Computed values

Task: estimate the OFR2 result for Sb_Te (3-fold site) in triclinic BiTeO₄ in No. 1 (1 in 8) (remark: doubtful: it includes the strain energy of another functional's geometry).
Answer: substitution energy E_sub 0.18 eV

Q: What does r²SCAN give for Ti_Hf in monoclinic HfPt₃Pd₄ in No. 12 (1 in 4)?
A: The cell length a is 16.16 Å, the lattice constant b is 4.002 Å, the cell length c is 3.929 Å, the mean dopant-site bond length (CN = 12) is 2.755 Å and the relative variation of the volume per atom is -0.868 %.

Task: estimate the r²SCAN result for a film, in (001) orientation, of SrGe (about 10 Å thick, with Y for the outermost Sr).
Answer: WF 3.14 eV

Task: estimate the GGA-PBEsol result for a (110)-oriented tetragonal Ag₅SF₄ surface in No. 87 (11.0 Å film).
Answer: surface energy σ 0.35 J/m²

Task: estimate the LDA result for tetragonal Ni₃Co₄Al in No. 123.
Answer: near-Fermi-level density of states (DOS, window half-width ≈ 0.4 eV) 1.232 states/eV per atom, DOS spin polarization near EF -53.26 % and maximum spin magnetic moment on a single atom 1.451 μB

Q: What does GGA-PBEsol give for tetragonal LaRhP in No. 109?
A: The near-Fermi-level density of states (DOS, window half-width ≈ 0.2 eV) is 0.556 states/eV per atom.

Task: estimate the r²SCAN result for monoclinic Bi₂WO₆ in No. 12.
Answer: ΔEf -1.84 eV/atom
As measured, Bi2WO6 (Pca21) has a formation enthalpy of -1441 kJ/mol (oxide-melt solution calorimetry).

Q: What does GGA-PBEsol give for Oᵢ⁰ in tetragonal Sr₄RuFe₃O₁₂ in No. 123 (40-atom cell) (remark: doubtful: the cells may be in different spin or electronic states, so their differences needn't come from the stated change)?
A: The near-Fermi-level density of states (DOS, window half-width ≈ 0.4 eV) is 0.331 states/eV per atom, the DOS spin polarization near EF is -12.27 % and the M_tot per cell is 18.8 μB.

Q: What does GGA-PBEsol give for B substituting for C (next to 3 Hf and 3 Zr) in Hf3ZrC2N2 in R3m (1 in 8)?
A: The near-Fermi-level density of states (DOS, window half-width ≈ 0.4 eV) is 0.228 states/eV per atom.

Q: What does r²SCAN give for cubic PtCuAl in No. 216?
A: The cell length a is 5.813 Å, the crystallographic density Dx is 9.657 g/cc, the average nearest-neighbour interatomic distance is 2.517 Å and the shortest interatomic contact is 2.517 Å.

Task: estimate the LDA result for tetragonal YAlSn₂ in No. 123.
Answer: near-Fermi-level density of states (DOS, window half-width ≈ 0.4 eV) 0.444 states/eV per atom

Q: What does vdW-DF give for a neutral Se vacancy (site 4 of 4) in Hf2TaS2Se4 in P3m1 (36-atom cell)?
A: The near-Fermi-level density of states (DOS, window half-width ≈ 0.4 eV) is 0.224 states/eV per atom.

Q: What does r²SCAN+rVV10 give for Hᵢ⁰ in alpha-K₃NiO₂ (24-atom cell) (remark: doubtful)?
A: The theoretical widest band gap in the vicinity of the Fermi level is 0.397 eV.

Task: estimate the r²SCAN result for triclinic Sc₃Hf₉Al₂₂Ga₂ in No. 1 (middle pair).
Answer: near-Fermi-level density of states (DOS, window half-width ≈ 0.4 eV) 0.329 states/eV per atom

Task: estimate the PET-OMat-S (machine-learned potential) result for tetragonal HfNiSi₂ in No. 129.
Answer: bulk modulus K 141 GPa

Q: What does GGA-PBEsol give for Co substituting for Ir in IrPd7 in Fm-3m (1 in 4) (remark: doubtful)?
A: The substitution energy E_sub is 0.05 eV.

Task: estimate the MS1 result for Pᵢ⁰ in tetragonal In₆PAs₃Sb₂ in No. 115 (24-atom cell, from the pure elements) (remark: doubtful: it includes the strain energy of another functional's geometry).
Answer: E_form 2.27 eV

Q: What does PET-MAD-S 1.6 (machine-learned potential) give for Si substituting for Ga (5-fold site) in Y3Au7Ga4 in P-1 (1 in 8)?
A: The substitution energy E_sub is 0.14 eV.

Task: estimate the HSE result for a (112̄0)-oriented trigonal LiGeBiTe₃ surface in No. 156 (4.3 Å film).
Answer: valence band maximum below the vacuum level 5.01 eV

Task: estimate the GGA-PBEsol result for v_Rb⁰ (12-fold site) in tetragonal Rb₃NiO₂ in No. 92 (24-atom cell, from the pure elements).
Answer: E_form 0.33 eV

Q: What does vdW-DF-C09 give for v_P⁰ in tetragonal Pt₄InP in No. 123 (24-atom cell)?
A: The near-Fermi-level density of states (DOS, window half-width ≈ 0.4 eV) is 0.435 states/eV per atom.

Q: What does vdW-DF2 give for a (100)-oriented tetragonal Sc₅Bi₄Se surface in No. 139 (8.3 Å film)?
A: The near-Fermi-level density of states (DOS, window half-width ≈ 0.2 eV) is 0.559 states/eV per atom.

Task: estimate the vdW-DF result for orthorhombic ordered Ba₀.₅Sr₁.₅VO₄ in No. 38 (remark: doubtful: it includes the strain energy of another functional's geometry).
Answer: energy of mixing ΔE_mix (reference states: Sr₂VO₄ and Ba₂VO₄, both in space group I4/mmm) 12.68 meV atom⁻¹

Task: estimate the GGA-PBEsol result for orthorhombic Sr₃GeO in No. 74.
Answer: ΔEf -1.47 eV/atom

Q: What does GGA-PBEsol give for monoclinic Mg₃TlInGa₃ in No. 5?
A: The crystallographic density Dx is 6.033 g/cc, the average nearest-neighbour interatomic distance is 2.956 Å, the average bond length from In to its 12 closest atoms is 3.178 Å and the average bond length from Tl to its 12 closest atoms is 3.178 Å.

Task: estimate the HSE result for orthorhombic Ti₅NbZn₆ in No. 71.
Answer: near-Fermi-level density of states (DOS, window half-width ≈ 0.4 eV) 0.398 states/eV per atom, DOS spin polarization near EF 13.15 % and maximum spin magnetic moment on a single atom 0.889 μB

Q: What does HSE give for Cd_Zn in rhombohedral Sc₄Pd₂NiZn in No. 166 (1 in 4) (remark: doubtful: it includes the strain energy of another functional's geometry)?
A: The substitution energy E_sub is 0.31 eV.

Task: estimate the HSE result for a (100)-oriented orthorhombic AgAlO₂ surface (13.4 Å film).
Answer: average nearest-neighbour interatomic distance 1.864 Å, film thickness (nucleus to nucleus) 12.22 Å and shortest interatomic contact 1.688 Å

Q: What does r²SCAN give for a (010)-oriented monoclinic ordered Cd₀.₈Hg₀.₂Se₀.₂Te₀.₈ surface in No. 8 (6.8 Å film)?
A: The surface energy σ is 0.26 J/m².

Task: estimate the r²SCAN result for N substituting for O in Fr3OI in P63/mmc (1 in 6).
Answer: theoretical widest band gap in the vicinity of the Fermi level 0.812 eV and theoretical occupied-unoccupied gap 0.812 eV

Task: estimate the r²SCAN result for Cu substituting for Zn in Ba3Au2Zn2P4 in P-3m1 (1 in 8).
Answer: substitution energy E_sub 0.47 eV

Task: estimate the PET-OMat-S (machine-learned potential) result for a (112̄0)-oriented hexagonal ZnWN₂ surface in No. 194 (5.8 Å film).
Answer: surface energy σ 1.98 J/m²